Q: What does PET-OMat-S (machine-learned potential) give for Ti3NbCo12 (Cmmm) (-2.25% (010) biaxial strain)?
A: The volume is 11.3 Å^3/atom.

Q: What does PET-OMAD-S (machine-learned potential) give for Cd3SSeTe (P3m1) ((11-20) in-plane biaxial strain of -3%, no out-of-plane cell relaxation)?
A: The energy relative to the unstrained structure is 19.18 meV per atom and the average in-plane stress (tensile positive) is -3.775 GPa.

Measurements on NiZr (Cmcm) find a volume of 16.65 Å³/atom (diffraction).
Task: estimate the SevenNet-0 (machine-learned potential) result for NiZr (Pm-3m).
Answer: volume 16.6 Å^3/atom

Q: What does GGA-PBE give for monoclinic CsHSO4 ((100) in-plane biaxial strain of -1.5%, no out-of-plane cell relaxation)?
A: The energy relative to the unstrained structure is 1.450 meV per atom and the average in-plane stress (tensile positive) is -0.516 GPa.

Q: What does SevenNet-0 (machine-learned potential) give for CoAuSi2 (Pmn2_1) (remark: doubtful: it relaxed to a cell whose proportions differ from the given one's by over 8%)?
A: The enthalpy of formation is -0.16 eV per atom.

Task: estimate the PET-OMat-S (machine-learned potential) result for Ag3Cu3Sb2 (Pmm2).
Answer: enthalpy of formation 0.10 eV per atom

Q: What does HSEsol give for a free-standing 2D crystal of GeSe (+2.4% uniaxial strain along the shortest lattice vector) (remark: doubtful: the k-points may have missed a band edge, or a crossing of bands)?
A: The electron affinity χ is 3.43 eV.

Task: estimate the GGA-PBEsol result for Zr2WVN4 (Cm).
Answer: enthalpy of formation -1.16 eV per atom

Task: estimate the LDA result for ordered Ta0.5Nb0.5Al3 (C2/m).
Answer: ⟨d⟩ from the Ta site to its 12 NNs 2.791 angstrom

Task: estimate the GGA-PBE result for ordered Ge0.625Si0.375 (Cm) (-3% uniaxial deformation along [010]).
Answer: d_max from Si to its first coordination shell 2.454 angstrom

Experimentally, In0.5Ga0.5As (alloy, F-43m) has a band gap of 0.72 eV (polycrystal, 300 K, direct, n = 5e16 to 2.5e18 cm-3, photoconductivity).
Task: estimate the r²SCAN result for CuAu-type In0.5Ga0.5As (+0.8% (001) biaxial strain).
Answer: calculated band gap E_g 0.26 eV

Q: What does GGA-PBEsol give for WNbO4 (Cmmm) (+3% (001) biaxial strain)?
A: The frequency of the lowest Γ-point optical mode (negative values denote imaginary frequencies) is 154.5 cm⁻¹.

Q: What does PET-OMAD-S+D3(BJ) (machine-learned potential) give for ordered Ga1.5Al0.5O3 (Cm) (at 5 GPa)?
A: The volume is 9.8 Å^3/atom.

Q: What does PET-MAD-S 1.6 (machine-learned potential) give for SrGa2 (P6/mmm) (-3% uniaxial strain along [1-100])?
A: The energy relative to the unstrained structure is 7.592 meV per atom and the uniaxial stress σ (positive in tension) is -3.261 GPa.

Task: estimate the revPBE result for NbP (P-6m2) (with the lattice vectors of MoP).
Answer: average DOS within approximately ±0.2 eV of the Fermi level 0.290 states/eV per atom and mean magnitude of the group velocity on the Fermi surface 3.676 10⁵ m/s

Task: estimate the LDA result for ordered AlP0.25As0.75 (Pc) (remark: doubtful).
Answer: electron band mass 0.31 mₑ

In experiments on Li3Sb (P63/mmc), the band gap is 1.0 eV (hexagonal, n-type photocathode).
Q: What does GGA-PBE give for α-Li3Sb?
A: The calculated band gap E_g is 0.49 eV.

As measured, Mg2Sn (Fm-3m) has a volume of 25.80 Å³/atom (diffraction).
Task: estimate the LDA result for antifluorite Mg2Sn (Fm-3m).
Answer: volume 24.7 Å^3/atom

Q: What does r²SCAN give for Fe2PCl (P4mm) (remark: doubtful: it includes the strain energy of another functional's geometry)?
A: The enthalpy of formation is 0.14 eV per atom.

Q: What does PET-OMat-S (machine-learned potential) give for CuPt-ordered InGaSb2 (R3m) (-0.75% biaxial strain in the (0001) plane) (remark: without LO-TO splitting)?
A: The highest-frequency Γ mode without LO–TO splitting is 195 cm⁻¹.

Task: estimate the PET-OMat-S (machine-learned potential) result for ordered Sn0.5Ge0.5 (P6_3mc) (at 1.5 GPa).
Answer: volume 29.1 Å^3/atom

Measurements on Au (Fm-3m) find a C44 of 42.4 GPa (cubic, 298 K), a Poisson's ratio of 0.423 (polycrystal, drawn rod, static lateral contraction), a longitudinal speed of sound of 3.24 km/s (approximate), a transverse speed of sound of 1.18 km/s and a Debye temperature of 175 K (resistivity, electrical conductivity).
Task: estimate the GGA-PBEsol result for Au.
Answer: C44 35.45 GPa, Poisson's ratio (Hill) 0.435, polycrystalline longitudinal sound velocity 3.289 km s⁻¹, S-wave velocity of the polycrystalline material 1.113 km s⁻¹ and Debye temperature derived from elastic moduli 146.7 K

Task: estimate the GGA-PBE result for Ba2SrZr2SnO9 (P3m1) (-2% biaxial strain in the (0001) plane).
Answer: electron band mass 0.77 mₑ

Task: estimate the GGA-PBEsol result for ordered PbS0.2Te0.8 (I4/mmm) (at 2 GPa).
Answer: volume 30.7 Å^3/atom